crystal  symmetry  experiment  method  average volume per atom [Å^3/atom]
B2 MnNi  -  volume = 13.23 Å³/atom (diffraction)  r²SCAN  12
BaCa2MgCd5AsP5  No. 156  -  r²SCAN  24